formula	symmetry	case	functional	remark	result	measured
Bi1 Hg1 S1 Se2	-	nanosheet	PBE	-	computed minimum direct band gap 0.877 eV	-
Al1 Ga2 P3	Imm2	under 8 GPa pressure	GLLB-SC	-	computed bandgap 2.45 eV	-
La1 O6 Sb1 Ti2	Cm	-	PBEsol	-	formation enthalpy -2.66 eV atom⁻¹	-
HgZnSn2O6	R3	-1.2% biaxial strain in the (0001) plane	PBE	-	conduction-band effective mass 0.14 mₑ	-
ordered Hf0.5Ti0.5NbN2	Pmm2	under biaxial strain of +1.5% in the (001) plane, other dimensions fixed	PBEsol	-	mean distance to the closest neighbouring atom 2.180 Å; shortest Nb–neighbor distance in the first coordination shell 2.204 Å; maximum first-shell bond length around niobium 2.271 Å	-
WMoO6	P21	-3% uniaxial strain along [010]	PBE	-	atomic volume 14.4 A^3/atom	-
S8 Sn3 Ti1	-	nanosheet	rSCAN	-	ionization energy 6.88 eV	-
Br3 Cl1 K2 Pd1	Amm2	-	HSE06	-	computed bandgap 2.55 eV	-
Ga2 Ge2 Te5	P-3m1	-	rVV10	without LO-TO splitting	highest phonon wavenumber at q = 0 (without LO–TO splitting) 163 cm^-1	-
NbW2CN2	P-6m2	-0.8% biaxial strain in the (0001) plane	PBEsol	-	density of states N(E) averaged over approximately EF ± 0.2 eV 0.290 states/eV per atom; strain energy Es 3.526 meV/atom; average of the two in-plane principal stresses (tension taken as positive) -6.695 GPa	-
Hf1 S4 Sn1	C2/m	-	PBE+D3(BJ)	-	atomic volume 22.3 A^3/atom	-
SnO2 (tin(IV) oxide)	P42/nmc	-	PET-MAD-S 1.6 (machine-learned potential)	-	atomic volume 11.4 A^3/atom	SnO2 (P42/mnm): volume 11.91 Å³/atom (diffraction)
ordered YRuGe0.5Si0.5	Pmn21	+1.5% [100] uniaxial strain	PBE	-	atomic volume 18.5 A^3/atom	-
O2 Sn1 Zn1	Imma	-	MACE-MPA-0+D3(BJ) (machine-learned potential)	-	atomic volume 17.2 A^3/atom	-
Mg4SSe3	P-6m2	-	SCAN	-	atomic volume 23.5 A^3/atom	-
Hg6 S1 Se5	Cm	-	PBE	-	computed bandgap 0.00 eV	-
C1 Si9	Imm2	-	GFN1-xTB (tight binding)	doubtful: the gap is so narrow that the bands may be crossed or inverted	computed minimum direct band gap 0.139 eV	-
C2 Hf1 Si1	P3m1	-	PET-MAD-S 1.6 (machine-learned potential)	-	shear modulus (VRH average) 84.38 GPa; isotropic Young's modulus in the Voigt–Reuss–Hill (VRH) scheme 217.0 GPa; C11 308.7 GPa; C12 93.32 GPa; C13 85.50 GPa; C33 379.1 GPa	-
K4 P2 Zn1	R-3m	biaxially strained by -0.5% in the (0001) plane	PBEsol	-	strain energy Es 0.217 meV/atom; average of the two in-plane principal stresses (tension taken as positive) -0.212 GPa	-
rock-salt SrSe	Fm-3m	-	r²SCAN	-	atomic volume 31.0 A^3/atom	volume 30.23 Å³/atom (diffraction)
C1 Hf1 N1 Ti1	P4/mmm	-	PBEsol	-	cell length a 3.153 Å; lattice constant c 4.365 Å; calculated density 9.657 g/cc; mean distance to the closest neighbouring atom 2.183 Å	-
ordered ZnS0.5Te0.5	R3m	-	LAK	-	computed bandgap 1.04 eV	ZnS0.5Te0.5 (alloy): band gap 2.36 eV
monoclinic zirconium(IV) oxide	P21/c	under biaxial strain of +2% in the (001) plane, other dimensions fixed	PBEsol	doubtful	conduction-band effective mass 1.55 mₑ	-
C3 Hf2 Zr1	P-3m1	keeping the ZrTa2C3 lattice	r²SCAN	-	density of states N(E) averaged over approximately EF ± 0.2 eV 0.121 states/eV per atom	-